Ga3AlP2As2 [Cm, #8], (010) facet, 4.0 Å thick layer by PBE -> calculated bandgap 1.83 eV
MgZn2Te3 [Imm2, #44], (100) facet, 8.7 Å thick layer by r²SCAN -> IP 5.67 eV
Mo2SSe3 [P3m1, #156], Br dopant on a Se site (site 2 of 3), on 1 of 12 sublattice sites by rev-vdW-DF2 -> substitution energy E_sub 0.99 eV
Li4RhH4 [I4/m, #87], (001) facet, 6.0 Å thick layer by r²SCAN (remark: doubtful: it includes the strain energy of another functional's geometry) -> specific surface energy 0.67 J/m²
InGaSSe [R3m], sheet, 3 layers by SevenNet-0+D3(BJ) (machine-learned potential) -> cleavage energy 0.30 J/m²
Ga3AlO6 [R3, #146], Sn dopant on a Ga site (site 3 of 3), 16.7% Sn-doped by revPBE -> calculated widest gap in the density of states around EF 2.430 eV, calculated energy of the lowest unoccupied state relative to the highest occupied state 0.000 eV [measured: Al0.5Ga1.5O3 (alloy, monoclinic beta, C2/m): band gap = 5.15 eV (film, XPS energy loss onset)]
AuCd3 [Pm-3m, #221], (111) facet, 4.9 Å thick layer by revPBE (remark: doubtful: it includes the strain energy of another functional's geometry) -> specific surface energy 0.18 J/m²
Pb2SnS3 [P21/m, #11], (010) facet, 6.3 Å thick layer by HSE06@PBE -> calculated bandgap 0.91 eV
alpha-quartz SiO2 [P3221], (0001) surface, 9.2 Å film by r²SCAN -> electron affinity 4.68 eV [measured: SiO2 (amorphous): electron affinity = 0.9 eV (298 K)]
MnFeTe2 [P-3m1, #164], (11-20) facet, 8.3 Å thick layer by PBE -> total magnetic moment per atom 1.72 μB per atom
WRuO4 [Cmmm, #65], (010) facet, 6.8 Å thick layer by PBE -> vacuum work function 5.56 eV
SnPtSe2S2, atomically thin sheet by PBEsol -> electron affinity 4.74 eV
TiTaAl2 [Amm2, #38], neutral Ta vacancy defect (site 3 of 3), supercell size: 24 atoms, reference: pure elements by SevenNet-0 (machine-learned potential) -> defect formation energy 1.67 eV
InAl2Sb3 [P3m1, #156], (11-20) facet, 4.5 Å thick layer by PBE0@PBE -> calculated bandgap 2.58 eV
In2GaAlO6 [P-6m2, #187], neutral O vacancy defect (next to 1 Ga and 3 In), supercell size: 30 atoms, reference: pure elements by PBEsol -> defect formation energy 4.48 eV
PtAu2Cu9 [P-3m1, #164], (0001) facet, 6.4 Å thick layer by PBEsol -> average nearest-neighbour interatomic distance 2.567 Å, height difference between the highest and lowest nuclei in the film 4.430 Å, closest atom–atom distance 2.553 Å
Ti2CoCuSb2 [R3m] by PBEsol -> C44 58.84 GPa
BAlAsSb [R3m, #160] by MACE-MPA-0 (machine-learned potential) -> volume per atom 21.0 Å^3/atom
ZnCr2O2Se2 [Cm, #8], neutral Cr vacancy defect (site 2 of 3), 28-site supercell by PBEsol (remark: doubtful: the moment doesn't fit the electron count, so bands are partly filled on this k-mesh) -> calculated energy of the lowest unoccupied state relative to the highest occupied state 0.000 eV
Ta [Im-3m], neutral C interstitial, 32-atom cell by PBE -> average DOS within approximately ±0.4 eV of the Fermi level 1.103 states/eV per atom
ZnSnN2 [Pca21], (100) surface, 8.9 Å film by r²SCAN -> IP 5.17 eV
InGa3S4 [P3m1, #156] by HSE06 -> calculated widest gap in the density of states around EF 2.219 eV, calculated energy of the lowest unoccupied state relative to the highest occupied state 2.219 eV
In2GaP3 [P3m1, #156] by B3LYP -> calculated widest gap in the density of states around EF 1.696 eV, calculated energy of the lowest unoccupied state relative to the highest occupied state 1.696 eV
HfPtSi [Pnma, #62], (110) facet, 8.3 Å thick layer by r²SCAN -> vacuum work function 4.08 eV